Computed values

FeCrS₃ (space group R3c) by DFT-r2SCAN → volume 17.0 Å³/atom
CuMgAlTe3 (space group P3m1) by r2SCAN+rVV10 → volume 27.1 Å³/atom
WNi₃Cu₂ (space group P3̄m1) by DFT-r2SCAN → volume 11.7 Å³/atom
germanium disulfide (space group P4₂/nmc), without spin polarization by r2SCAN+rVV10 → volume 22.2 Å³/atom [observed: GeS2 (I-42d): volume = 22.88 Å³/atom (diffraction)]
ScFe3Si2 (space group P6/mmm) by DFT-r2SCAN → volume 13.4 Å³/atom
Zr₂OSe₃ (space group P2₁/m) by r2SCAN+rVV10 → volume 20.2 Å³/atom
CrNi₈Si₂ (space group Immm) by DFT-r2SCAN → volume 11.0 Å³/atom
Cu2VO3 (space group Amm2) by r2SCAN+U → volume 10.8 Å³/atom
Zn₂TiMoN₄ (space group R3̄m) by DFT-r2SCAN → volume 10.5 Å³/atom
Ca₃WInAs₅ (space group Cm) by DFT-r2SCAN → volume 25.0 Å³/atom
YZrCo₄ (space group F4̄3m) by DFT-PBEsol → volume 13.7 Å³/atom
InTaO₂ (space group Pmm2) by DFT-r2SCAN → volume 17.3 Å³/atom